Computed values

When RuIrSe4 (Pnma) is calculated with r2SCAN+rVV10, the calculated band gap Eg is 0.00 eV.
We ran DFT (r2SCAN) on YGa₂ (P6/mmm) and found that its calculated band gap Eg is 0.00 eV. In the lab, it shows a band gap of 0 eV (C32, a metal, no gap).
When BaHfSeS₂ (P2₁2₁2₁) is calculated with HSE06 with spin-orbit coupling, the calculated band gap Eg is 1.62 eV.
We ran DFT (r2SCAN) on Mn₂₂SnB₆ (Fm3̄m) and found that its calculated band gap Eg is 0.00 eV.
When AuGaZrO₄ (P2/c) is calculated with DFT (r2SCAN), the calculated band gap Eg is 1.34 eV.
When CrPS₄ (C2/m) is calculated with r2SCAN+rVV10, the calculated band gap Eg is 1.34 eV. Experimentally, it has an optical gap of 1.4 eV (optical absorption edge).
We ran DFT (r2SCAN) on HfNb₃TeS (P4mm) and found that its calculated band gap Eg is 0.00 eV.
When Cu5FeO4 (C2) is calculated with hybrid DFT (HSE06), the calculated band gap Eg is 1.95 eV.
When LiMgH₃ (R3c) is calculated with hybrid DFT (HSE06), the calculated band gap Eg is 5.14 eV.
When VSb₃S₆ (C2/m) is calculated with r2SCAN+rVV10, the calculated band gap Eg is 0.20 eV.
When MgBeC (P4/nmm) is calculated with hybrid DFT (HSE06), the calculated band gap Eg is 2.17 eV.
We ran hybrid DFT (HSE06) on Cs₃RbAu₄ (P6₃/mmc) and found that its calculated band gap Eg is 3.06 eV.
When Ru₂VO₇ (P2/c) is calculated with r2SCAN+rVV10, the calculated band gap Eg is 0.00 eV.
We ran B3LYP on Mg₂TaN₃ (C2/m) and found that its calculated band gap Eg is 2.63 eV.
When Sr₃CaH₆F₂ (Pm) is calculated with hybrid DFT (HSE06), the calculated band gap Eg is 4.63 eV.
When MnFeAl2 (I4/mmm) is calculated with DFT (PBEsol), the calculated band gap Eg is 0.00 eV.